Calculated properties

According to LAK, Li3In2 in R-3m (+0.5% biaxial strain in the (0001) plane) has a density of states N(E) averaged over approximately E$_{F}$ ± 0.2 eV of 0.194 states/eV per atom.
Experiment gives BaP2O4H4 (Ccce) a = 6.239, b = 15.584, c = 6.173 Å (296 K, diffraction, on the paper's own axes). Experiment gives unstrained BaP2O4H4 (phase not stated) a density of 2.9 g/cm³ (powder). At the r²SCAN+D3(BJ) level, orthorhombic BaP$_{2}$O$_{4}$H$_{4}$ in Ccce (+0.5% uniaxial deformation along [001]) shows a lattice parameter along the a axis of 6.251 Å, a length of lattice vector b of 14.86 Å, a lattice parameter c of 6.148 Å, a theoretical density of 3.109 g cm⁻³, a mean nearest-neighbour distance of 1.567 Å and a distance from phosphorus to the closest atom in its first coordination shell of 1.403 Å.
According to r2SCAN meta-GGA, trigonal Pb$_{4}$GeSi$_{7}$ in P3m1 (at a pressure of 2 GPa) (remark: doubtful: the cell's symmetry or starting geometry may have kept it from a lower structure) has a density of states N(E) averaged over approximately E$_{F}$ ± 0.4 eV of 0.399 states/eV per atom.
In the lab, HfTe5 (Cmcm) shows a = 3.971, b = 14.499, c = 13.729 Å (295 K, powder diffraction, on the paper's own axes) and a density of 6.858 g/cm³ (X-ray lattice constants). According to r²SCAN+D3(BJ), orthorhombic hafnium pentatelluride in Cmcm has a lattice parameter along the a axis of 3.992 Å, a length of lattice vector b of 14.72 Å, a lattice parameter c of 13.66 Å, a theoretical density of 6.754 g cm⁻³, a mean nearest-neighbour distance of 2.882 Å and a distance from tellurium to the closest atom in its first coordination shell of 2.758 Å.